First-principles data

[DFT-LDA] B2 HfPt (space group Pm-3m): B0 = 208 GPa
[SevenNet-l3i5 (machine-learned potential)] RuIrCuAg (space group P4mm, tetragonal): B0 = 193 GPa
[PET-MAD-S 1.6 (machine-learned potential)] Rb2PbCdBr6 (space group P4/mmm, tetragonal): B0 = 22 GPa
[MEAM (force field)] Pd3Fe (space group I4/mmm): B0 = 175 GPa; vs experimental value: Pd3Fe (atomically ordered cubic (Cu3Au type), Pm-3m): bulk modulus 188 GPa (single crystal, high-pressure single-crystal neutron diffraction)
[PET-MAD-S 1.6 (machine-learned potential)] In3GaN2As2 (space group Pmm2, orthorhombic): B0 = 90 GPa
[PET-OMat-S (machine-learned potential)] RbCs3BrICl2 (space group P4/mmm, tetragonal): B0 = 10 GPa
[r²SCAN] zinc-blende SiGe (space group F-43m, cubic): B0 = 86 GPa
[SevenNet-0 (machine-learned potential)] NbOS (space group Cmmm, orthorhombic): B0 = 166 GPa
[GGA-PBEsol] SnHf2O6 (space group C2, monoclinic): B0 = 4 GPa
[EAM (force field)] Fe2Pt2PdNi3 (space group Pmm2): B0 = 183 GPa
[MACE-MPA-0 (machine-learned potential)] YAg2 (space group P6/mmm, hexagonal): B0 = 56 GPa
[SevenNet-0 (machine-learned potential)] KBiHf2O6 (space group Amm2, orthorhombic): B0 = 133 GPa
[MACE-MPA-0 (machine-learned potential)] LaEuRu4Al6 (space group P6/mmm, hexagonal): B0 = 111 GPa
[SevenNet-l3i5 (machine-learned potential)] Sn3GeSi2 (space group P3m1, trigonal): B0 = 48 GPa
[PET-OMat-S (machine-learned potential)] TaSiC2 (space group P3m1, trigonal), P3m1 order with 38% unlike pairs: B0 = 191 GPa
[PBE+D3] Pb3C2Ge (space group Imm2): B0 = 58 GPa
[PET-OMat-S (machine-learned potential)] Al2GaSb2As (space group P3m1, trigonal): B0 = 50 GPa
[PET-OMat-S (machine-learned potential)] MoPb2 (space group P6222, hexagonal): B0 = 92 GPa
[PET-OMAD-S (machine-learned potential)] InGaAlN3 (space group Cm, monoclinic): B0 = 165 GPa
[DFT-LDA] Na3BiSe4 (space group I-43m): B0 = 24 GPa
[DFT-LDA] Li2TaSbO6 (space group R3): B0 = 150 GPa
[MACE-MPA-0 (machine-learned potential)] GaIn6P7 (space group R3m, rhombohedral): B0 = 68 GPa
[MACE-MPA-0 (machine-learned potential)] Cr2SeTe (space group Amm2, orthorhombic): B0 = 52 GPa
[MACE-MPA-0 (machine-learned potential)] MoSb (space group Pm-3m): B0 = 170 GPa
[GGA-PBEsol] K (space group Im-3m): B0 = 4 GPa; vs experimental value: bulk modulus 3.1 GPa (bcc, 298 K)
[GGA-PBE] B2 AlRu (space group Pm-3m), on the lattice of TiRu: B0 = 145 GPa; vs experimental value: unstrained AlRu (Pm-3m): bulk modulus 208 GPa (polycrystal, experimental column of Table 8)
[PET-OMat-S (machine-learned potential)] LaZn2SnAs (space group P4/nmm, tetragonal): B0 = 61 GPa
[DFT-LDA] AlBAs2 (space group R3m, rhombohedral): B0 = 94 GPa
[SevenNet-l3i5 (machine-learned potential)] Li2BiNbO6 (space group R-3, rhombohedral): B0 = 121 GPa
[MACE-MPA-0 (machine-learned potential)] TaNiSi2 (space group Pmn21, orthorhombic): B0 = 214 GPa
[PET-OMAD-S (machine-learned potential)] ZnHgAsBr (space group R3m): B0 = 39 GPa
[GFN1-xTB (tight binding)] TaSi3C2Ge2 (space group Cm, monoclinic) (remark: doubtful: it relaxed to a cell whose proportions differ from the given one's by over 8%): B0 = 109 GPa